First-principles data

Mo2CrTiN4 (space group P-3m1) / MACE-MPA-0 (machine-learned potential) / G$_{H}$ 171.4 GPa / E$_{VRH}$ 447.9 GPa / elastic stiffness constant C$_{11}$ 604.2 GPa / elastic stiffness constant C$_{12}$ 256.5 GPa / elastic stiffness constant C$_{13}$ 264.0 GPa / elastic stiffness constant C$_{33}$ 703.5 GPa
urea (CH$_{4}$N$_{2}$O) (space group P-42$_{1}$m, tetragonal) / rVV10 / computed E$_{g}$ 4.69 eV; vs experimental value: optical gap = 6.18 eV (optical data)
In2VCl5Br (space group I4mm) / DFT (PBEsol) / mean density of states in a window of roughly ±0.2 eV centred on E$_{F}$ 0.572 states/eV per atom / spin polarisation in the vicinity of the Fermi level 99.50 % / highest spin magnetic moment among all atomic sites 1.152 Bohr magnetons
ThMn2Si2 (space group I4/mmm), spins 120° spiral / DFT-LDA / mean density of states in a window of roughly ±0.4 eV centred on E$_{F}$ 0.791 states/eV per atom / highest spin magnetic moment among all atomic sites 1.544 Bohr magnetons; vs experimental value: ThMn2Si2 (tetragonal, I4/mmm): ordered moment = 1.75 μB (for Mn)
CaYSe$_{2}$ (space group P4/mmm, tetragonal) / SevenNet-l3i5 (machine-learned potential) / G$_{H}$ 26.04 GPa / E$_{VRH}$ 68.00 GPa / relative total energy (R-3m phase taken as zero) 15.38 meV per atom / Poisson's ratio (Voigt–Reuss–Hill average) 0.306 / polycrystalline longitudinal elastic wave velocity v$_{l}$ 4.415 km s⁻¹ / polycrystalline transverse sound velocity 2.334 km s⁻¹
CaAl$_{2}$As$_{2}$ (space group P6$_{3}$/mmc, hexagonal), on the lattice of CaTl2As2 / DFT (r2SCAN) / mean distance to the closest neighbouring atom 2.796 angstrom / average of the 4 shortest interatomic distances from the Al site 2.693 angstrom
Yb2PdPtSb2 (space group P-4m2) / SevenNet-l3i5 (machine-learned potential) / average volume per atom 24.2 A^3/atom
La$_{2}$PtAs$_{2}$ (space group P6$_{3}$/mmc, hexagonal), -3% biaxial strain in the (0001) plane / hybrid DFT (HSE06) / computed E$_{g}$ 0.00 eV